compound	symmetry	case	experimental value	method	result
HfSn2S5Se	-	sheet, -1.2% biaxial strain in its plane	-	PBE0@PBE	CBM depth below vacuum 4.83 eV
beta-tin-type InSb	I-4m2	-1% biaxial strain in the (001) plane	unstrained InSb (F-43m): volume 34.12 Å³/atom (diffraction)	DFT-PBEsol	atomic volume 26.4 Å3/atom
Hf4SeS7	-	sheet	-	DFT-PBE	average electron effective mass 0.40 m_e
Ti$_{3}$TaCo$_{12}$	R-3m, rhombohedral	biaxial ε$_{∥}$ = +2.4%, (0001) plane	-	DFT-r2SCAN	density of states within about 0.4 eV of the Fermi energy 1.030 states/eV per atom